Calculated properties

Crystal, Symmetry, Case, lab value, Method, Remark, Theoretical VBM–CBM gap [eV]
CdHg2Te3, C2, "+3% uniaxial strain along [100], other dimensions held", -, HSE06@PBE, -, 1.35
tetragonal LuNbO4, P-4m2, -, -, HSE06@PBE, -, 3.93
InBN2, P3m1, -, -, PBE0@PBE, -, 2.50
monoclinic GaAlN2, Cm, +2% biaxial strain parallel to (100), -, rev-vdW-DF2, -, 2.65
triclinic LiAgCO3, P1, ordered P1 structure with 67% unlike-atom pairs, -, PBE+D3, -, 1.97
trigonal TaMoSSe3, P3m1, -0.5% biaxial strain parallel to (0001), -, PBE+D3(BJ), -, 0.00
tetragonal TiTaC2, P4/mmm, with the lattice vectors of ZrTaC2, -, RPBE, -, 0.00
anatase TiO2, I41/amd, pressurized to 4 GPa, "TiO2 (anatase, I41/amd) at ambient pressure: band gap 3.2 eV", GFN1-xTB (tight binding), -, 1.72
monoclinic Zr2NiZnAl2, C2/m, -1% biaxial strain parallel to (001), -, DFT-PBEsol, -, 0.00
orthorhombic Ba2CdGeO5, Pmm2, -, -, DFT-r2SCAN, -, 0.00
trigonal Cd2HgS2Se, P3m1, pressurized to 2 GPa, -, WC, doubtful: the gap is so narrow that the bands may be crossed or inverted, 0.09
Ga4Al4N5P3, Pm, -2.25% uniaxial strain along [001], -, PBE+D3(BJ), -, 0.00
hexagonal BN, P-6m2, -, optical gap 6.04 eV (deep-UV cryogenic micro-photoluminescence of the exciton), HSE06@PBE, -, 5.63
β-Li3AsO4, -, +1.2% [001] uniaxial strain, -, optB88-vdW, -, 4.22
tetragonal V3Fe3Co2, P-4m2, "under biaxial strain of +1% in the (001) plane, other dimensions fixed", -, DFT-PBEsol, doubtful, 0.00
tetragonal Pb3MgO4, P4/mmm, -, -, LDA (VWN), -, 0.00
monoclinic Mo4Re, C2/m, -1% biaxial strain parallel to (001), -, DFT-PBE, -, 0.00
GeSnSSe3, -, "isolated sheet, with the lattice vectors of TiSnSSe3", -, DFT-r2SCAN, -, 0.22
rhombohedral RbSbF6, R-3, +2.4% biaxial strain parallel to (10-10), -, DFT-PBEsol, -, 4.97
LiZnN, F-43m, -, band gap 1.91 eV (at an unstated temperature), B3PW91, -, 1.84
hexagonal CdS, P63mc, P63mc before relaxation, CdS (hexagonal (greenockite)): band gap 2.42 eV (direct), HSE06@PBE, -, 2.01
gamma-Si3N4, Fd-3m, -, band gap 4.8 eV (c (cubic)), AM05, -, 3.22
monoclinic ZrGeSi2O8, C2, ordered C2 structure with 50% unlike-atom pairs, -, HSE06@PBE, -, 6.56
trigonal Mg2ZnO3, P-3m1, -, -, DFT-PBE, -, 2.89
cubic AlV2O4, -, -, -, DFT-PBEsol, -, 0.00
orthorhombic NaPF4, Cmcm, -, -, HSE06@PBE, -, 5.22
AlN, -, -, "band gap 6.2 eV (wurtzite, 300 K, direct)", DFT-HSE06, -, 5.87
monoclinic CsEuGa4H4, P2/m, -, -, DFT-PBEsol, -, 0.00
monoclinic LiNbO3, C2/m, +2% biaxial strain parallel to (001), "unstrained LiNbO3 (trigonal, R3c): band gap 4.2 eV (single crystal)", HSE06@PBE, -, 5.52
MgZn2O3, P63mc, -, "MgZn2O3 (alloy, P63mc): band gap 3.99 eV (film, optical transmission)", HSE06@PBE, -, 3.06
Cd5ZnSSe5, Pm, -, -, HSE06@PBE, -, 1.33
trigonal PdCo, P-3m1, -, "Pd0.5Co0.5 (alloy): band gap 0 eV (metallic, no gap)", DFT-PBE, -, 0.00